crystal; symmetry; method; result; experiment
Sc3Ni6ZnIn2; Immm; DFT (PBEsol); "transverse acoustic velocity v_T in polycrystalline form 2.666 km s⁻¹; θ_D^el 366.8 K"; -
weberite strontium pyroantimonate; -; evGW0@r²SCAN; calculated bandgap 4.05 eV; band gap = 3.86 eV (powder, UV-vis diffuse reflectance)